How well do first-principles methods describe Na2C6O4Br2·4H2O (P-1)?

### Volume
| source | value | notes |
|---|---|---|
| r2SCAN+rVV10 | 10.98 Å³/atom | calculated |
| experiment | 11.65 Å³/atom | 293 K, diffraction |